We ran DFT-r2SCAN on MgTiF6 [Fm-3m] and found that its formation energy from the elements is -3.76 eV/atom.
We ran DFT-r2SCAN on Mg₂CaP₂ [P3̄m1] and found that its atomic volume is 21.5 Å³ per atom.
When ordered Si₀.₅Ge₀.₅ [R3̄m] (+2% equibiaxial strain in (112̄0)) is calculated with Tersoff (force field), the strain-induced change in total energy is 9.548 meV/atom and the average in-plane stress (σ_xx + σ_yy)/2 (tensile > 0) is 3.486 GPa.
When ordered Zn₀.₂Cd₀.₈S₀.₂Se₀.₈ [Imm2] is calculated with DFT-r2SCAN, the formation energy from the elements is -0.78 eV/atom.
When Au2SbAsS4 [P1] is calculated with DFT-r2SCAN, the mean electronic dielectric constant ε_∞ is 8.038 and the directionally averaged long-wavelength refractive index is 2.835.
We ran AM05 on InAg₂MgBa [I4̄m2] and found that its atomic volume is 25.8 Å³ per atom.
When chalcopyrite GaCuTe₂ (+1% [100] uniaxial strain) is calculated with DFT-PBEsol, the atomic volume is 26.8 Å³ per atom.
When Hf2SiO [P63/mmc] (+1% biaxial strain in the (0001) plane) is calculated with DFT-PBEsol (remark: without LO-TO splitting), the highest phonon wavenumber at q = 0 (without LO–TO splitting) is 454 cm^-1.
When Mo₂W₂ZrC₅ [P3m1] (at the lattice parameters of TaW₂Mo₂C₅) is calculated with DFT-r2SCAN, the electrical resistivity at 300 K is 26.6 uOhm cm.
When InCu₃Mg₃ [R3̄m] is calculated with DFT-HSE06 (remark: doubtful: it includes the strain energy of another functional's geometry), the formation energy from the elements is -0.04 eV/atom.
When half-Heusler PtTiGe [F4̄3m] ((110)-plane biaxial strain: +3%, cell clamped out of plane) is calculated with N12-SX, the theoretical direct band gap is 2.362 eV.
When SnGe7C2 [I-4m2] is calculated with GFN1-xTB (tight binding), the electronic density of states near the Fermi level (within about 0.2 eV) is 0.216 states/eV per atom.
When Ti₃Si₃Mo₂Ru₄ [I4/mmm] is calculated with DFT-PBEsol, the atomic volume is 13.6 Å³ per atom.
We ran DFT-PBEsol on KBr₂ [R3̄m] and found that its lowest optical-branch frequency at the BZ center (negative for an imaginary mode) is 22.80 cm^-1, its mean electronic dielectric constant ε_∞ is 3.386, its directionally averaged long-wavelength refractive index is 1.840 and its double refraction (n_e − n_o) is 0.974.
We ran DFT-r2SCAN on In6As5N [P31m] (+1% biaxial strain in the (10-10) plane, other dimensions held) and found that its strain-induced change in total energy is 2.398 meV/atom and its average in-plane stress (σ_xx + σ_yy)/2 (tensile > 0) is 1.470 GPa.
We ran DFT-r2SCAN on Li2YO6I [R-3] (at 16 GPa) and found that its dilatation ΔV/V is -10.50 %.
We ran SevenNet-0 (machine-learned potential) on Ni₂Ta₅ [I4/mmm] (at the lattice parameters of Ta₅Pd₂) and found that its lowest optical-branch frequency at the BZ center (negative for an imaginary mode) is 35.73 cm^-1.
We ran PET-OMat-S (machine-learned potential) on PdTa₂Si₂ [Immm] and found that its VRH shear modulus G is 84.44 GPa, its aggregate Young's modulus Y (VRH) is 221.1 GPa, its Poisson's ratio (Hill) is 0.309, its longitudinal acoustic velocity (polycrystalline average) is 5.191 km s⁻¹, its polycrystalline transverse sound velocity is 2.729 km s⁻¹ and its elastic Debye temperature θ_D is 365.5 K.
When H2Sb2ZrO6 [P-3m1] is calculated with SevenNet-l3i5+D3(BJ) (machine-learned potential) (remark: without LO-TO splitting), the highest phonon wavenumber at q = 0 (without LO–TO splitting) is 1938 cm^-1.
We ran DFT-HSE06 on NbAlPb₂O₆ [Fm3̄m] and found that its theoretical energy gap is 3.67 eV.
We ran DFT-r2SCAN on L12 Pt₃Co (-3% equibiaxial strain in (001)) and found that its lowest optical-branch frequency at the BZ center (negative for an imaginary mode) is 102.7 cm^-1.
We ran optB86b-vdW on PtGeSTe [C2/m] and found that its electronic density of states near the Fermi level (within about 0.2 eV) is 0.500 states/eV per atom.
When RuKF₆ [P312] is calculated with DFT-PBEsol (remark: doubtful), the direction-averaged hole mass m_h (harmonic mean) is 8.067 m_0.
When InGaNBi [Pmn2₁] is calculated with r²SCAN+SOC, the atomic volume is 22.3 Å³ per atom.
When Cu₈Ru [I4/mmm] (at the lattice parameters of RuNi₈) is calculated with DFT-r2SCAN (remark: without LO-TO splitting), the highest phonon wavenumber at q = 0 (without LO–TO splitting) is 275 cm^-1.
When B20 RuGe (+2% [111] uniaxial strain, lateral dimensions fixed) is calculated with HSE12s, the theoretical energy gap is 0.59 eV. As measured, unstrained RuGe (B20 cubic, P213) has a band gap of 0.15 eV (ceramic, electrical resistivity).
We ran DFT-HSE06 on Al₅GaSbAs₅ [P3m1] ((0001)-plane biaxial strain: -4.5%, cell clamped out of plane) and found that its theoretical energy gap is 0.70 eV.
When AuNb₄ [Fmmm] is calculated with BEEF-vdW, the electronic density of states near the Fermi level (within about 0.4 eV) is 0.998 states/eV per atom.
When ordered In₀.₇₅Ga₀.₂₅S [R3m] is calculated with rVV10, the theoretical direct band gap is 0.367 eV.
We ran HSE03 on NbS [I4₁md] and found that its theoretical energy gap is 0.00 eV.
When Au₃Nb₃Ti₃MnZr₂ [Cmm2] is calculated with DFT-r2SCAN, the magnetization M is 0.20 μB/atom.
We ran DFT-r2SCAN on GaLi₃ [Fm3̄m] (3 GPa) and found that its atomic volume is 14.5 Å³ per atom.